Formula	Symmetry	System	Method	Result	experimental value
N₃V₃YZr₂	Pmm2	-	r2SCAN meta-GGA	max. atomic moment 0.97 μ_B; magnetisation μ0M 0.00 T; absolute value of the spin polarization at EF 6 %	-
TaNb	P4/nmm	(103) surface	r2SCAN meta-GGA	electron work function 4.2 eV	-
Al₃HO₅	C2	-	r2SCAN meta-GGA	heat of formation -2.9 eV per atom	-
Ca₂Fe₂O₅	R3̄m	-	r²SCAN+U	mass per unit volume 3.94 g cm⁻³; energy relative to competing phases 78 meV/atom	Ca2Fe2O5 (Pnma): density 4 g/cm³
CaN₃SiTi₄	Cmcm	-	r2SCAN meta-GGA	heat of formation -1.5 eV per atom	-
GeIn₂N₄Zn	I4̄2m	-	HSE06 hybrid DFT	computed band gap 1.5 eV	-
(001)-oriented Al₃W surface	C2/m	-	r2SCAN meta-GGA	γ_surf 1.5 J/m2	-
Lu2Si2O7	C2/m	(20-1) surface	r2SCAN meta-GGA	γ_surf 1.3 J/m2	-
MnNi	P4/nmm	-	r2SCAN meta-GGA	heat of formation -0.2 eV per atom	-
ZnBeGe2N4	Pmn21	-	a calculation of effective masses (r²SCAN on HSE06's structure, without spin-orbit coupling)	lightest principal electron mass 0.24 m_e; electron effective mass in the heaviest direction 0.31 m_e; conduction-band density of states effective mass 0.27 m_e; splitting between the lowest and next conduction bands at the conduction band minimum 1.65 eV; closest approach in energy of the next band to the lowest conduction band in the vicinity of the CBM 1.51 eV; magnitude of the exchange splitting of the conduction band edge 0.00 eV	-
O3-type FeNaO₂	-	-	PBE0	V/N 11 Å3/atom	FeNaO2 (Pna21): volume 13.60 Å³/atom (diffraction)
O₅Ti₃	C2/m	-	r2SCAN meta-GGA	G 82 GPa; Young's modulus E 215 GPa	-
B2 GaRh	Pm3̄m	-	r2SCAN meta-GGA	total magnetic moment per atom 0.0 μ_B/atom	-
B₂O₆S	Ibam	-	HSE06 hybrid DFT	computed Eg (direct) 8.81 eV	-
chalcopyrite As₂BeGe	-	-	G0W0 with spin-orbit coupling	computed band gap 1.4 eV	-
(101̄0)-oriented Ge₃Sc₃Ti₂ surface	P6₃/mcm	-	r2SCAN meta-GGA	γ_surf 1.6 J/m2	-